{"compound": "CoMnO2", "space_group": "R-3m", "method": "r2SCAN+U", "V/N [A^3/atom]": 10.3}
{"compound": "Mg6TiO8", "space_group": "Fm-3m", "method": "HSE", "V/N [A^3/atom]": 10.0}
{"compound": "CaAl2ThO6", "space_group": "R32", "method": "r²SCAN", "V/N [A^3/atom]": 10.4}
{"compound": "Ni4Al3Ge", "space_group": "Im-3m", "method": "LDA", "V/N [A^3/atom]": 11.4}
{"compound": "TlGdSe2", "space_group": "P63/mmc", "method": "r²SCAN", "V/N [A^3/atom]": 29.7}
{"compound": "MoAlSi", "space_group": "Pnma", "method": "r²SCAN", "V/N [A^3/atom]": 14.2}
{"compound": "SrTi16V7O40", "space_group": "P-1", "method": "r2SCAN+U", "V/N [A^3/atom]": 10.9}
{"compound": "vanadyl arsenate", "space_group": "Pnma", "experimental value": "VO(AsO4) (P21/c): volume = 11.92 Å³/atom (298 K, diffraction)", "method": "r2SCAN+rVV10", "V/N [A^3/atom]": 12.5}
{"compound": "Cu2ZnSnTe3Se", "space_group": "Cm", "method": "r2SCAN+rVV10", "V/N [A^3/atom]": 26.8}
{"compound": "Nb3GaSi5", "space_group": "Cmcm", "method": "r²SCAN", "V/N [A^3/atom]": 15.1}
{"compound": "Cu16CdGa6ZrB8S32", "space_group": "I-4", "method": "r2SCANh", "V/N [A^3/atom]": 16.6}
{"compound": "Cu4Ir8Te15", "space_group": "P3m1", "method": "r2SCAN+rVV10", "V/N [A^3/atom]": 22.9}
{"compound": "KHf4Nb2N9", "space_group": "C2", "method": "r²SCAN", "V/N [A^3/atom]": 15.7}
{"compound": "BaTh2S4", "space_group": "Cmcm", "method": "r²SCAN", "V/N [A^3/atom]": 27.8}
{"compound": "Zr3Ge2As", "space_group": "I-4m2", "method": "r²SCAN", "V/N [A^3/atom]": 19.3}
{"compound": "NiSi", "space_group": "Cmcm", "experimental value": "NiSi (Pnma): volume = 12.09 Å³/atom (diffraction)", "method": "r²SCAN", "V/N [A^3/atom]": 12.4}
{"compound": "Pt5Te4", "space_group": "I4/m", "method": "r²SCAN", "V/N [A^3/atom]": 23.0}
{"compound": "AgGaOS", "space_group": "P21/c", "method": "HSE", "V/N [A^3/atom]": 18.8}
{"compound": "CaCo3Ti4O12", "space_group": "Im-3", "method": "r2SCAN+U", "V/N [A^3/atom]": 10.3}
{"compound": "Ba3PbBi4O12", "space_group": "P1", "method": "PBE0", "V/N [A^3/atom]": 16.4}
{"compound": "CsBaAu3", "space_group": "Pmma", "method": "r²SCAN", "V/N [A^3/atom]": 32.4}
{"compound": "In16Ga15Si2P31", "space_group": "Pm", "method": "HSEsol", "V/N [A^3/atom]": 22.4}
{"compound": "Ca2AgReO6", "space_group": "P21/c", "method": "r²SCAN", "V/N [A^3/atom]": 12.8}
{"compound": "jeppeite (potassium hexatitanate)", "space_group": "C2/m", "experimental value": "volume = 12.73 Å³/atom (diffraction)", "method": "r²SCAN", "V/N [A^3/atom]": 12.7}
{"compound": "KBa5Po(BO3)3", "space_group": "I4/mcm", "method": "HSE", "V/N [A^3/atom]": 18.9}
{"compound": "Zr7Sn2N6", "space_group": "P-3m1", "method": "r²SCAN", "V/N [A^3/atom]": 14.3}
{"compound": "Pt3Ag2", "space_group": "Cmcm", "method": "r²SCAN", "V/N [A^3/atom]": 16.0}
{"compound": "Pt2Sc2O7", "space_group": "Imma", "method": "r²SCAN", "V/N [A^3/atom]": 10.9}
{"compound": "Ag2CuAsSe4", "space_group": "I-4", "method": "r2SCAN+rVV10", "V/N [A^3/atom]": 23.9}
{"compound": "YBi3O6", "space_group": "Ia-3", "method": "r2SCAN+U", "V/N [A^3/atom]": 16.5}
{"compound": "Ca4TeS3", "space_group": "C2/m", "method": "r2SCAN+rVV10", "V/N [A^3/atom]": 25.0}
{"compound": "CdI2-type magnesium chloride", "experimental value": "volume = 22.68 Å³/atom (diffraction)", "method": "r2SCAN+rVV10", "V/N [A^3/atom]": 22.1}